A (112)-oriented surface of tetragonal zirconium tin oxide (ZrSnO₄) (space group #88) was studied in r²SCAN+rVV10, where its surface energy equals 1.55 J/m^2.
Within r²SCAN+rVV10, rhombohedral CdIn₄P₄Se (space group #160) is found to have a density of 4.94 g/cc, an E_compound − E_competing phases of 11 meV/atom and a cohesive energy per atom of 3.30 eV/atom.
Within r²SCAN, against HSE06's band edges, Ge on As's site in Be2SnSiAs4 (space group I-4) is found to have a depth of the deepest CTL from the closest band edge of 0.26 eV and an acceptor CTL w.r.t. VBM of 0.26 eV.
tetragonal Li₂TeO₄ (space group #91) was studied in r²SCAN, where its volume per atom equals 10.8 Å^3/atom. Experiment gives it a volume of 10.82 Å³/atom (diffraction).
Within r²SCAN, orthorhombic BaNiAl₄ intermetallic (space group #63) is found to have a formation enthalpy of -0.26 eV/atom.
Within r²SCAN+rVV10, tetragonal AgCuZnSnTe₄ (space group #82) is found to have a volume per atom of 29.8 Å^3/atom.
Aluminum at an interstitial site in bixbyite In₂O₃ (space group #206) was studied in a hydrogen-like model (on r²SCAN's band mass) (remark: a hydrogen-like estimate), where its defect donor level below the conduction band edge equals 0.03 eV and its depth of the deepest CTL from the closest band edge equals 0.23 eV.
cubic TiSiO₄ (space group #216) was studied in r²SCAN, where its net spin moment equals 0.00 Bohr magnetons per atom.
Within r²SCAN+rVV10, a (0001)-oriented surface of rhombohedral scandium indium selenide (ScIn₂Se₄) (space group #166) is found to have a surface energy of 0.15 J/m^2.
rhombohedral Ni₅Cu₃ intermetallic (space group #166) was studied in r²SCAN (remark: the magnetic order is undecided), where its site magnetic moment (max.) equals 0.83 μB, its saturation magnetisation μ_0M_s equals 0.46 T, its Fermi-level spin polarization magnitude equals 65 % and its lowest energy among non-FM spin configurations, referenced to FM equals 1 meV per magnetic atom.
A neutral missing oxygen atom in thortveitite-type Cd₂As₂O₇ (space group #12) (O-rich) was studied in r²SCAN, where its formation energy equals 2.31 eV.
The (0001) surface of BaAl2O4 (space group P6322) was studied in the study of adsorption in HSE06+D4 (starting from r²SCAN's structures), where its HSE06-D4 Ead of F equals -0.936 eV.